MoSi2-type Ti$_2$Pd, (100) slab, 4.6-Å-thick slab | PBEsol | mean nearest-neighbour distance: 2.674 Å | film thickness t from the outermost nuclear positions: 3.240 Å | minimum interatomic distance: 2.644 Å
TiVC$_2$ (P4/mmm, #123), (110) slab, 16.8-Å-thick slab | PET-OMAD-S (machine-learned potential) | surface energy σ: 1.60 J m-2
NaReO$_4$ (I4$_1$/a, #88), (001) slab, 11.5-Å-thick slab | HSE06@PBE | valence band maximum below the vacuum level: 9.22 eV
WMoSi$_4$ (Cmmm, #65), neutral molybdenum vacancy defect, supercell of 36 atoms | PBE | electronic density of states near the Fermi level (within about 0.4 eV): 0.132 states/eV per atom
Al$_5$GaN$_4$P$_2$ (P31m, #157) | PET-OMat-S (machine-learned potential) | bulk elastic modulus: 130 GPa
CrTaSe4 (Pmn21) | LDA | magnetic moment: 0.43 μB/atom
wurtzite InP (P63mc), (10-10) surface, 3.6 Å film | HSE06@PBE | valence band maximum below the vacuum level: 5.73 eV [measured: InP (phase not stated): ionisation energy 5.69 eV (photothreshold)]
ZnCdGe$_2$P$_4$ (I-4, #82), gold-for-cadmium substitution, 1 out of 4 | PBEsol | substitution energy: 0.58 eV
CrOCl, neutral O vacancy in a sheet, 24-atom cell | LDA | electron affinity χ: 5.15 eV
wurtzite InAs (P6$_3$mc, #186), (10-10) slab, 11.2-Å-thick slab | PBE0+D3(BJ) | computed lowest direct band-gap energy E$_{dir}$: 1.857 eV [measured: InAs (wurtzite, P63mc): band gap 0.44 eV (nanostructure, 300 K, polarized photocurrent spectroscopy)]
L12 TaCo3 (Pm-3m), neutral Ta vacancy, 32-atom cell | PBEsol | electronic density of states near the Fermi level (within about 0.4 eV): 1.075 states/eV per atom | spin polarization ratio near the Fermi energy: -44.88 % | total spin magnetic moment of the cell: 17.45 μ_B | largest atomic spin magnetic moment: 1.065 μ_B
In$_3$P$_2$Sb (I-4m2, #119), (100) slab, 4.3-Å-thick slab | LDA | computed band gap: 0.94 eV